First-principles data

According to GGA-PBEsol, Co3PdNi2 in P3m1 has a density of states within about 0.2 eV of the Fermi energy of 1.077 states/eV per atom, a spin polarization P close to the Fermi level of -69.28 % and a largest atomic spin magnetic moment of 1.763 μB.
According to r2SCAN+SOC, Si3Y in Cmcm (under an applied pressure of 2 GPa) has a density of states within about 0.2 eV of the Fermi energy of 0.294 states/eV per atom.
At the TM level, SeV in P6_3/mmc (remark: not the ground state) shows a density of states within about 0.2 eV of the Fermi energy of 0.472 states/eV per atom, an average Fermi velocity of 2.920 10⁵ m/s, a spin polarization P close to the Fermi level of 19.49 % and a largest atomic spin magnetic moment of 2.424 μB.
According to GGA-PBEsol, ScRuCuSn in F-43m has a density of states within about 0.2 eV of the Fermi energy of 0.680 states/eV per atom, an average Fermi velocity of 4.246 10⁵ m/s, a VRH shear modulus G of 39.16 GPa, an aggregate Young's modulus Y (VRH) of 108.0 GPa, a second-order elastic constant C11 of 170.4 GPa and a second-order elastic constant C12 of 136.8 GPa.
According to r2SCAN+D3(BJ)+SOC, ZrTi2WC4 in C2/m has a density of states within about 0.2 eV of the Fermi energy of 0.291 states/eV per atom.
According to GGA-PBEsol, CrIrMn2 in Fm-3m (remark: doubtful) has a density of states within about 0.2 eV of the Fermi energy of 0.580 states/eV per atom, an average Fermi velocity of 2.864 10⁵ m/s, a spin polarization P close to the Fermi level of 60.21 % and a largest atomic spin magnetic moment of 2.977 μB.
In the lab, GeMgMn (P4/nmm) shows an ordered moment of 3.3 μB (for Mn, give or take 0.1, if the moments lie in the basal plane, at 2 K, by neutron diffraction). At the WC level, GeMgMn in P4/nmm shows a density of states within about 0.2 eV of the Fermi energy of 0.540 states/eV per atom, a spin polarization P close to the Fermi level of -24.98 % and a largest atomic spin magnetic moment of 2.155 μB.
At the LAK level, HfPt2 in I4/mmm shows a density of states within about 0.2 eV of the Fermi energy of 0.447 states/eV per atom and an average Fermi velocity of 4.780 10⁵ m/s.
According to r²SCAN, CaNiSi2 in Cmmm has a density of states within about 0.2 eV of the Fermi energy of 0.361 states/eV per atom, a VRH shear modulus G of 72.27 GPa, an aggregate Young's modulus Y (VRH) of 175.4 GPa, an energy per atom referenced to the Cmcm structure of 34.15 meV/atom, a Hill-averaged Poisson ratio of 0.214 and a longitudinal wave velocity of the polycrystalline aggregate of 7.181 km/s.
At the HISS level, Ni2P2U in I4/mmm (uniaxial strain ε = +2.25% along [110]) shows a density of states within about 0.2 eV of the Fermi energy of 0.280 states/eV per atom, a spin polarization P close to the Fermi level of 32.48 % and a largest atomic spin magnetic moment of 2.001 μB.
According to vdW-DF-cx, C4Cr4Sc in I4/m has a density of states within about 0.2 eV of the Fermi energy of 0.776 states/eV per atom.
According to r²SCAN, V2IrRh in Cmmm has a density of states within about 0.2 eV of the Fermi energy of 0.529 states/eV per atom.
At the GGA-PBEsol level, CoPtRuTa in Pmmm shows a density of states within about 0.2 eV of the Fermi energy of 0.685 states/eV per atom and an average Fermi velocity of 3.787 10⁵ m/s.
According to r²SCAN, ordered Sn2.5Si0.5Pb2 in Cm has a density of states within about 0.2 eV of the Fermi energy of 0.132 states/eV per atom.
At the TM level, ordered Mo0.5W0.5Ge2 in Cmmm (under an applied pressure of 8 GPa) shows a density of states within about 0.2 eV of the Fermi energy of 0.190 states/eV per atom.
At the GGA-PBEsol level, Al4CoCuPt2 in Cmmm shows a density of states within about 0.2 eV of the Fermi energy of 0.414 states/eV per atom.
At the HSE06 level, Al2C2Cr3Zr in P3m1 shows a density of states within about 0.2 eV of the Fermi energy of 0.253 states/eV per atom, a VRH shear modulus G of 137.0 GPa, an aggregate Young's modulus Y (VRH) of 330.9 GPa, a second-order elastic constant C11 of 361.4 GPa, a second-order elastic constant C12 of 86.29 GPa and a second-order elastic constant C13 of 119.0 GPa.
According to AM05, Co4MnTi in F-43m (+3% biaxial strain parallel to (001), zero out-of-plane strain) has a density of states within about 0.2 eV of the Fermi energy of 1.176 states/eV per atom, a spin polarization P close to the Fermi level of -52.77 % and a largest atomic spin magnetic moment of 3.315 μB.
According to r²SCAN, CuNi3Pt4 in P4/mmm has a density of states within about 0.2 eV of the Fermi energy of 0.865 states/eV per atom, a spin polarization P close to the Fermi level of -58.18 % and a largest atomic spin magnetic moment of 1.014 μB.
At the GGA-PBEsol level, BeCa3Ge6 in Pm shows a density of states within about 0.2 eV of the Fermi energy of 0.372 states/eV per atom.
According to GFN1-xTB (tight binding), anti-CdI2-type Ti2O in P-3m1 (+1% uniaxial strain along [0001], other dimensions held) has a density of states within about 0.2 eV of the Fermi energy of 2.415 states/eV per atom, an average Fermi velocity of 0.768 10⁵ m/s, a ΔE vs. the undeformed cell of 1.890 meV/atom and a σ_uniaxial (tensile > 0) of 2.702 GPa.
At the PBEsol+SOC level, Fe2MnPd in Fm-3m (under an applied pressure of 20 GPa) shows a density of states within about 0.2 eV of the Fermi energy of 1.815 states/eV per atom, a largest atomic spin magnetic moment of 2.330 μB and a maximum on-site orbital magnetic moment (absolute value) of 0.051 μB.
According to BLYP, Ag2Cu7 in P-31m (lattice fixed to that of Ni2Cu7) has a density of states within about 0.2 eV of the Fermi energy of 0.248 states/eV per atom.
At the revTPSS level, La3N2Pb in I4/mmm shows a density of states within about 0.2 eV of the Fermi energy of 0.581 states/eV per atom.
At the OFR2 level, Pd2PtSi4Zr in Pm (lattice fixed to that of ZrPd2NiSi4) shows a density of states within about 0.2 eV of the Fermi energy of 0.372 states/eV per atom.
At the r2SCAN+D3(BJ) level, CuO4SnZn2 in Imm2 (under an applied pressure of 4 GPa) shows a density of states within about 0.2 eV of the Fermi energy of 0.283 states/eV per atom.
According to rMS-RPBEl, InPd2Sr in Pmma ((001) biaxial strain, ε = -1%) has a density of states within about 0.2 eV of the Fermi energy of 0.410 states/eV per atom.
According to GGA-PBEsol, Co4Pd3Pt2 in C2/m (lattice fixed to that of Co4Pd3Ni2) has a density of states within about 0.2 eV of the Fermi energy of 0.937 states/eV per atom, a spin polarization P close to the Fermi level of -51.48 % and a largest atomic spin magnetic moment of 1.821 μB.
At the GGA-PBEsol level, AlFeSi2 in Cmcm (under uniaxial strain of +4.5% in the [001] direction, other dimensions fixed) shows a density of states within about 0.2 eV of the Fermi energy of 0.399 states/eV per atom, a ΔE vs. the undeformed cell of 22.00 meV/atom and a σ_uniaxial (tensile > 0) of 11.68 GPa.
At the HSE12s+SOC level, Lu2Ni2Zn in Immm shows a density of states within about 0.2 eV of the Fermi energy of 0.486 states/eV per atom.
At the GGA-PBEsol level, FeRe5 in Cmmm (remark: doubtful: two programs disagree under PBEsol) shows a density of states within about 0.2 eV of the Fermi energy of 0.934 states/eV per atom and a largest atomic spin magnetic moment of 0.725 μB.
At the TASK level, CoLaPdSb2 in P4/nmm shows a density of states within about 0.2 eV of the Fermi energy of 0.394 states/eV per atom.